PET-OMat-S (machine-learned potential) run on Nb4VRh5 (space group P4/mmm) finished: V/N = 15.5 A^3/atom
DFT-r2SCAN run on Nb3Co4Ge4 (space group Immm) finished: V/N = 13.8 A^3/atom
DFT-r2SCAN run on Mo2Ru7Co3 (space group Pm) finished: magnetic moment per atom = 0.26 μ_B/atom
DFT-r2SCAN run on TiNbMo6 (space group P4/mmm) finished: lattice constant a = 4.480 Å, c-axis lattice parameter = 6.335 Å, density = 9.357 g/cm^3, nearest-neighbor distance averaged over all atoms = 2.742 Å, distance from molybdenum to the closest atom in its first coordination shell = 2.741 Å, longest center-to-vertex distance in the Mo coordination polyhedron = 2.746 Å
GW (G0W0@HSE06) run on Sr2Ta2O7 (space group C2/m) finished: computed E_g = 6.72 eV; vs measured: Sr2Ta2O7 (Cmcm): band gap = 4.6 eV
r²SCAN+D3(BJ) run on C7H6FN3O4S2 (space group P1), (001) in-plane biaxial strain of +2.4% finished: computed E_g = 3.79 eV
r²SCAN+D3(BJ) run on WNb2S4Se2 (space group P3m1), (0001) in-plane biaxial strain of +4.5% finished: ε_⊥ (normal to the (0001) plane) = -1.421 %
DFT-r2SCAN run on Sc4IrNi2Zn (space group R-3m), -1.5% strain along the [1-100] axis, no transverse cell relaxation finished: mean density of states in a window of roughly ±0.2 eV centred on E_F = 0.571 states/eV per atom, energy relative to the unstrained structure = 2.524 meV/atom, tension-positive uniaxial stress = -3.014 GPa